{"formula": "Fe5 Ge1 Zr1", "sg": "Pmma, No. 51", "xc": "r²SCAN", "computed E_gap [eV]": 0.00}
{"formula": "Be2 F4 Li3 O4 P1", "sg": "P-4, No. 81", "xc": "r²SCAN", "computed E_gap [eV]": 7.22}
{"formula": "Fe1 In2 Mn1 O6", "sg": "R3m, No. 160", "xc": "r2SCAN+U", "computed E_gap [eV]": 0.98}
{"formula": "orthorhombic Bi2Se3", "sg": "Pnma", "xc": "G0W0 with spin-orbit coupling", "computed E_gap [eV]": 1.09, "measured": "Bi2Se3 (tetradymite type, R-3m): band gap = 0.28 eV"}
{"formula": "Cs12 Ga1 Ge4 Nb1 S18", "sg": "Cm, No. 8", "xc": "r2SCAN+rVV10", "computed E_gap [eV]": 0.95}
{"formula": "N2 O1 Ta2", "sg": "P31m, No. 157", "xc": "r²SCAN", "computed E_gap [eV]": 0.15}
{"formula": "P4 Sn1 Zn4", "sg": "P42/nmc, No. 137", "case": "treated as non-magnetic", "xc": "r2SCAN+rVV10", "computed E_gap [eV]": 0.82}
{"formula": "H4 Mg1 Ni1", "sg": "I4/mcm, No. 140", "xc": "HSE", "computed E_gap [eV]": 1.23}
{"formula": "KTaS4", "sg": "P1", "xc": "GW (G0W0 from r2SCAN)", "computed E_gap [eV]": 2.92}
{"formula": "N4 W1 Y2", "sg": "Pnma, No. 62", "case": "treated as non-magnetic", "xc": "r²SCAN", "computed E_gap [eV]": 2.49}
{"formula": "O8 Pd1 Ti3", "sg": "Pmmm, No. 47", "xc": "HSE", "computed E_gap [eV]": 1.07}
{"formula": "Be4SiP4", "sg": "P63mc", "xc": "HSE", "computed E_gap [eV]": 0.13}
{"formula": "Ca2 Cd1 Mg3 Ni1 S7", "sg": "R3m, No. 160", "xc": "HSE", "computed E_gap [eV]": 2.56}
{"formula": "Mo1 O4 Sn1", "sg": "C2/c, No. 15", "xc": "HSE", "computed E_gap [eV]": 2.83}
{"formula": "As2 Ca2 Cl2 Mg1 Zn1", "sg": "R3m, No. 160", "xc": "HSE", "computed E_gap [eV]": 2.18}
{"formula": "Hg2ZnSe2I2", "sg": "C2", "xc": "HSE", "computed E_gap [eV]": 2.08}
{"formula": "Ag3 La1 Sb2", "sg": "Pmma, No. 51", "xc": "r2SCAN+rVV10", "computed E_gap [eV]": 0.00}
{"formula": "CoNi3Be4", "sg": "I4/mmm", "xc": "r²SCAN", "computed E_gap [eV]": 0.00}
{"formula": "cerium orthovanadate", "sg": "P21/c, No. 14", "xc": "HSE", "computed E_gap [eV]": 0.57, "measured": "CeVO4 (I41/amd): band gap = 1.8 eV (powder, diffuse reflectance)"}
{"formula": "Bi2 Mo1 O5", "sg": "P21/c, No. 14", "xc": "r2SCAN+rVV10", "computed E_gap [eV]": 0.00}
{"formula": "Cu2 F2 O1", "sg": "Fddd, No. 70", "xc": "HSE", "computed E_gap [eV]": 4.09}
{"formula": "Ba1 F11 Fe1 Mn3", "sg": "P63, No. 173", "xc": "HSE", "computed E_gap [eV]": 2.44}
{"formula": "CdZnSn2Sb4", "sg": "Pc", "xc": "r2SCAN+rVV10", "remark": "without spin-orbit coupling", "computed E_gap [eV]": 0.10}
{"formula": "SrCrN2", "sg": "I-42d", "xc": "HSE", "computed E_gap [eV]": 0.14}